Calculations on hexagonal LaCuGa (P-6m2, No. 187) with r²SCAN yield a mean atomic volume of 22.1 Å³ per atom.
Calculations on orthorhombic LuTe3 (Cmcm, No. 63) with r²SCAN+rVV10 yield a mean atomic volume of 29.1 Å³ per atom.
Calculations on hexagonal perovskite CsMgCl3 with r²SCAN yield a mean atomic volume of 28.6 Å³ per atom.
With r²SCAN+rVV10, we obtain for WMoO6 (Pc) a mean atomic volume of 12.9 Å³ per atom.
Calculations on cubic Mn3GeS4 (Pm-3m, No. 221) with r²SCAN+rVV10 yield a mean atomic volume of 17.5 Å³ per atom.
With r²SCAN, we obtain for monoclinic RbTeO2F (Cm, No. 8) a mean atomic volume of 19.7 Å³ per atom.
With r²SCAN, we obtain for wolframite-type ScTaO4 a mean atomic volume of 11.6 Å³ per atom.
With r²SCAN, we obtain for monoclinic ScCuP2 (P21/m, No. 11) a mean atomic volume of 15.1 Å³ per atom.
Calculations on monoclinic Zn2P2Se6 (C2/m, No. 12) with r²SCAN+rVV10 yield a mean atomic volume of 23.0 Å³ per atom.
Calculations on MnSbS2Cl (Pnma) with r²SCAN+rVV10 yield a mean atomic volume of 21.8 Å³ per atom.
With r²SCAN, we obtain for cubic NaPd2Sb (Fm-3m, No. 225) a mean atomic volume of 17.4 Å³ per atom.
Calculations on tetragonal ScNi2Si2 (I4/mmm, No. 139) with PBE yield a mean atomic volume of 14.0 Å³ per atom.
With r²SCAN, we obtain for cubic ZnBe3Te4 (P-43m, No. 215) a mean atomic volume of 24.1 Å³ per atom.
With r²SCAN+rVV10, we obtain for rhombohedral Li3AuS2 (R-3c, No. 167) a mean atomic volume of 17.0 Å³ per atom. As measured, Li3AuS2 (Ibam) has a volume of 17.04 Å³/atom (153 K, diffraction).
Calculations on monoclinic K3Be2F7 (C2, No. 5) with r²SCAN+rVV10 yield a mean atomic volume of 14.4 Å³ per atom.
Calculations on monoclinic Hg2AlSBr2 (C2/m, No. 12) with r²SCAN+rVV10 yield a mean atomic volume of 28.6 Å³ per atom.
With r²SCAN+rVV10, we obtain for tetragonal La2YGa (P4/mmm, No. 123) a mean atomic volume of 28.2 Å³ per atom.
Calculations on monoclinic RuPSe (P21/c, No. 14) with r²SCAN yield a mean atomic volume of 16.6 Å³ per atom.
Calculations on hexagonal Ca4Ga3Si5 (P-6m2, No. 187) with r²SCAN yield a mean atomic volume of 21.1 Å³ per atom.
With r²SCAN+D4, we obtain for triclinic NbS2F2 (P-1, No. 2) a mean atomic volume of 16.8 Å³ per atom.
Calculations on trigonal ThZn2C2 (P-3m1, No. 164) with r²SCAN yield a mean atomic volume of 14.2 Å³ per atom.
Calculations on hexagonal SrNi4Si (P-6m2, No. 187) with r²SCAN yield a mean atomic volume of 14.3 Å³ per atom.
With r²SCAN, we obtain for tetragonal Ta2O3F4 (P4/m, No. 83) a mean atomic volume of 16.8 Å³ per atom.
Calculations on tetragonal BaAl2Te4 (P4/nbm, No. 125) with r²SCAN+rVV10 yield a mean atomic volume of 35.0 Å³ per atom. When it is measured, the volume is 34.77 Å³/atom (diffraction).
Calculations on rhombohedral BiZnF6 (R-3, No. 148) with r²SCAN+rVV10 yield a mean atomic volume of 13.9 Å³ per atom.
Calculations on VMn (Pm-3m) with r²SCAN yield a mean atomic volume of 13.2 Å³ per atom. As measured, it has a volume of 12.19 Å³/atom (diffraction).
Calculations on orthorhombic KNb2S4 (Pmm2, No. 25) with r²SCAN yield a mean atomic volume of 22.7 Å³ per atom.
Calculations on LaTc2P2 (I4/mmm) with r²SCAN yield a mean atomic volume of 17.8 Å³ per atom.
Calculations on orthorhombic Na2SnI4 (Cmcm, No. 63) with r²SCAN+rVV10 yield a mean atomic volume of 37.1 Å³ per atom.
Calculations on tetragonal Li2Sr2Hg (I4/mmm, No. 139) with r²SCAN yield a mean atomic volume of 31.9 Å³ per atom.
Calculations on monoclinic TiPN3 (P21, No. 4) with r²SCAN yield a mean atomic volume of 13.3 Å³ per atom.
With r²SCAN, we obtain for HfTi3Os4 (Im-3m) a mean atomic volume of 15.3 Å³ per atom.